| Crystal | Space group | System | Functional | Remark | Calculated minimum direct energy gap [eV] | measured |
|---|---|---|---|---|---|---|
| alpha-TiNBr | Pmmn | +0.75% biaxial strain in the (001) plane | LDA+U | - | 0.908 | - |
| Al2GaInN4 | P-42m, No. 111 | biaxial ε_∥ = +1%, (001) plane | PBE+D3 | - | 1.969 | - |
| Cd2CaSb2 | P-3m1, No. 164 | - | HSE06@PBE | doubtful: the step to a band edge, which was taken from another method's bands, may not hold here | 0.505 | - |
| MoWS2Se2 | P-6m2, No. 187 | biaxial ε_∥ = -2.4%, (0001) plane | GGA-PBE | - | 1.481 | MoWS2Se2 (alloy, P63/mmc): optical gap 1.74 eV (nanostructure, UV-Vis absorbance) |
| Zn2As3I | C2/c, No. 15 | +1.5% uniaxial deformation along [010] | HSE06@PBE | - | 1.871 | - |
| Ga2InYO6 | P-3m1, No. 164 | biaxial ε_∥ = +3%, (0001) plane | GGA-PBE | - | 2.218 | - |
| LaHO2 | P21/m | -3% biaxial strain in the (001) plane | GGA-PBEsol | - | 4.163 | - |
| GeSi5 | P3m1, No. 156 | - | GW (G₀W₀@PBE) | - | 1.950 | - |